formula & space group & case & lab value & functional & remark & result \\
\hline
Mg-Al compound MgAl & R-3m & (10-10) surface, 6.1-Å-thick slab & - & DFT (PBE) & doubtful & electronic DOS in a window of about ±0.2 eV centered on the Fermi energy 0.548 states/eV per atom \\
Li4CaN2 & I41/amd & Mg substituting for Li (12-fold site), 12.5% Mg & - & DFT-LDA & doubtful & total magnetization of the cell 0.000 μ_B; largest on-site spin moment 0.000 μ_B \\
zinc-blende GaSb & F-43m & (110) surface, 4.4 Å film & bulk GaSb (F-43m): band gap = 0.67 eV & rev-vdW-DF2 & - & calculated bandgap 0.87 eV \\
hexagonal nickel monosulfide(11-20) surface & - & 5.1-Å-thick slab & - & PET-OMat-S (machine-learned potential) & - & specific surface energy 0.42 J/m^2 \\
GeSiO4 & C222_1 & point defect Ga_Ge, 1 out of 4 & - & MACE-MPA-0+D3(BJ) (machine-learned potential) & - & ΔE_sub 1.21 eV \\
SiGe(11-20) surface & R-3m & hydrogen-terminated film, 5.9 Å thick & Si0.5Ge0.5 (alloy, amorphous): optical gap = 1.45 eV (film, hydrogenated a-Si,Ge:H, about 50 at.% Ge, glow discharge, Tauc plot) & HSE06@PBE & - & calculated bandgap 2.13 eV \\
Ga3Al2As5 (gallium aluminum arsenide) & Cm & point defect Ge_Ga (site 1 of 3), 1 out of 9 & - & DFT (PBEsol) & doubtful & ΔE_sub 1.18 eV \\
Ni3Sb (nickel antimonide) & Pmmn & (100) surface, 8.6-Å-thick slab & - & DFT (PBE) & - & specific surface energy 1.16 J/m^2 \\
SnPb2GeSi8 & Cm & - & - & DFT (PBE) & - & cell volume per atom 25.3 Å^3/atom \\
Ni-Al compound Ni3Al4 & C2/m & (001) surface, 9.0-Å-thick slab & - & DFT (PBEsol) & - & electron work function 4.51 eV \\
In2TeSe & R3m & nanosheet, 3-layer stack & - & PBE+D3(BJ) & doubtful & VBM depth below vacuum 4.82 eV \\
copper germanium telluride (Cu2GeTe3) & Imm2 & - & - & r2SCAN meta-GGA & - & electronic DOS in a window of about ±0.2 eV centered on the Fermi energy 0.151 states/eV per atom \\
silicon nitride (Si3N4) & - & thin (0001)-oriented layer, around 7 angstroms thick, outermost nitrogen swapped out for phosphorus & - & HSE06@PBE & - & calculated bandgap 2.81 eV \\
Cd2GeSiO6 & P2_1/c & - & - & r2SCAN meta-GGA & - & hole effective mass m_h* harmonically averaged over directions 1.537 m_0 \\
In2GaAl2P5 (indium gallium aluminum phosphide) & Cm & point defect Si_P (site 3 of 5), 1 out of 15 & - & PBEsol+D3 & doubtful: it includes the strain energy of another functional's geometry & ΔE_sub 1.82 eV \\
Ca4Te3Se & Pm-3m & point defect Bi_Ca (next to 2 Se and 4 Te), 25% Bi doping & - & PBE+D3 & doubtful & total magnetization of the cell 0.361 μ_B; largest on-site spin moment 0.151 μ_B \\
langasite-type Ba3Zn3P2TeO14 & - & point defect Ge_P, 1 out of 4 & - & DFT (PBE) & - & lattice constant a 8.657 angstrom; lattice parameter c 5.368 angstrom; mean distance between the dopant and its 4 nearest neighbours 1.775 angstrom; volume change per atom 1.046 % \\
ScAlN2 (scandium aluminum nitride) & P4/mmm & (110) surface, 4.3-Å-thick slab & - & r2SCAN meta-GGA & - & VBM depth below vacuum 3.60 eV \\
TiNbO4 (titanium niobium oxide) & Pmma & - & - & MS2 & - & electronic DOS in a window of about ±0.4 eV centered on the Fermi energy 0.580 states/eV per atom \\
SnGeTe2(010) surface & Cm & 8.6-Å-thick slab & - & HSE06 hybrid DFT & - & calculated E_g^dir 0.912 eV \\
Sc2Nb2BC & Cm & point defect S_C (next to 4 Nb and 2 Sc), 1 out of 4 & - & DFT (PBE) & - & electronic DOS in a window of about ±0.4 eV centered on the Fermi energy 0.598 states/eV per atom \\
Ta3NbN4Br4 & P3m1 & - & - & SevenNet-l3i5 (machine-learned potential) & doubtful: it includes the strain energy of another functional's geometry & heat of formation -0.49 eV/atom \\
Nb2S5 (niobium sulfide) & Pmmn & nanosheet, 1 layer thick & - & r2SCAN+D3(BJ) & - & mean distance to the closest neighbouring atom 2.256 angstrom; distance between the outermost atomic planes 5.305 angstrom; lattice constant a 4.527 angstrom; lattice constant b 14.48 angstrom \\
platinum diselenide (PtSe2) & - & nanosheet & - & revPBE & - & electron affinity (EA) 4.09 eV \\